Crystal, Space group, System, Method, Remark, Result, lab value
tetragonal SrIr₂Ge₂, "I4/mmm, #139", -, HSE06 hybrid DFT, -, calculated VBM–CBM gap 0.00 eV, -
hexagonal Fe(11-20) surface, "P6/mmm, #191", 7.6 Å slab, DFT (PBEsol), doubtful, WF 4.94 eV, Fe (Im-3m): work function 4.5 eV (approximate value)
monoclinic CsNa₂Ag₃P₂, "C2/m, #12", -, DFT (PBEsol), -, cell volume per atom 23.9 Å3/atom, -
orthorhombic CaAl₂Se₄, "Cccm, #66", "neutral Alᵢ, 28-atom host supercell", r2SCAN meta-GGA, -, maximum host-atom displacement 0.078 angstrom, -
Pb3Sn2SeTe4, I4/mmm, "(100) surface, 8.9 Å film", DFT-LDA, -, electron affinity 4.39 eV, -
Ba2BiTaO6, R-3, "Sb substituting for Bi, 1 in 4", DFT-LDA, -, calculated widest band gap in the vicinity of the Fermi level 2.301 eV; calculated HOMO-LUMO energy gap ΔEHL 2.301 eV, "Ba2BiTaO6 (R-3): band gap 3.2 eV (film, 40 nm, optical absorption)"
half-Heusler ZrRuSb(1 1 0) surface, -, 19.9 Å slab, HSE06 hybrid DFT, -, WF 3.89 eV, -
rhombohedral CsSrBr₃(11-20) surface, "R3c, #161", 12.5 Å slab, HSE06 hybrid DFT, doubtful: it includes the strain energy of another functional's geometry, specific surface energy 0.20 J m-2, -
tetragonal ordered Sr₀.₅Ca₀.₅O(1 1 0) surface, "P4/mmm, #123", 12.4 Å slab, r2SCAN+D3(BJ)-ATM, -, electron affinity 0.76 eV, -
tetragonal HfTaSi(1 0 0) surface, "P4/nmm, #129", 11.3 Å slab, DFT-LDA, -, WF 3.97 eV, -
ZrSnS₂Te₂, -, "P_S (next to 2 Sn and 1 Zr) in a sheet, 1/12 substitution", r2SCAN meta-GGA, -, ΔE_sub 1.65 eV, -
tetragonal LiAlTe₂, "I-42d, #122", -, HISS, -, calculated VBM–CBM gap 3.34 eV, -
monoclinic BaTiS₄(0 0 1) surface, "C2/c, #15", 11.1 Å slab, HISS, -, "calculated direct gap Eg,dir 2.831 eV", -
La₂Rh₂Zn, -, "(001) thin film, ≈12-Å-thick layer, indices in the ordered crystal's lattice basis", DFT (PBEsol), -, WF 3.57 eV, -
rhombohedral Na₃LuCl₆(10-10) surface, "R-3, #148", 8.1 Å slab, BLYP+D3, -, "calculated direct gap Eg,dir 4.714 eV", -
hexagonal Hf₄AuC₂S, "P-6m2, #187", "neutral V_S, 32-atom supercell, elemental reference states", DFT (PBEsol), -, E_f 4.29 eV, -
monoclinic CsHgFCl₂(0 1 0) surface, "P2₁/m, #11", 11.2 Å slab, DFT-LDA, doubtful: it includes the strain energy of another functional's geometry, specific surface energy 0.23 J m-2, -
tetragonal Sr₃Ta₂O₇, "I4/mmm, #139", "Bi_Ta, 1/4 substitution", HSE06 hybrid DFT, -, density of states N(E) averaged over approximately EF ± 0.4 eV 0.236 states/eV per atom, -
cubic NbCo₄Ni, "F-43m, #216", "Ta_Nb, 1/4 substitution", HSE06 hybrid DFT, -, density of states N(E) averaged over approximately EF ± 0.4 eV 0.470 states/eV per atom; spin polarization near the Fermi level -39.79 %; net μ_spin per cell 27.53 Bohr magnetons; highest spin moment of any atom 2.093 Bohr magnetons, -
La3Fe2N3P2, I4/mmm, "(100) surface, 3.8 Å film", HISS, -, total magnetic moment per atom 0.55 μB/atom, -
tetragonal BaAuNiSn₂(1 0 0) surface, "P4/nmm, #129", 7.0 Å slab, r2SCAN meta-GGA, -, WF 3.48 eV, -
rhombohedral La₂Ru₃Co, "R-3m, #166", "neutral Ru_La, 24-atom host supercell", DFT (PBEsol), -, density of states N(E) averaged over approximately EF ± 0.4 eV 1.387 states/eV per atom; spin polarization near the Fermi level -14.85 %; net μ_spin per cell 3.252 Bohr magnetons; highest spin moment of any atom 1.073 Bohr magnetons, -
cubic WPdNi₄, "F-43m, #216", "neutral Ni_Pd, 24-atom supercell, elemental reference states", SevenNet-l3i5 (machine-learned potential), -, E_f 0.32 eV, -
hexagonal CaPd₃Ge₂, "P6₃/mmc, #194", "neutral V_Pd (7-fold site), 36-atom host supercell", r2SCAN meta-GGA, -, average displacement of first-nearest-neighbor atoms away from the defect site -0.174 angstrom; maximum host-atom displacement 0.288 angstrom, -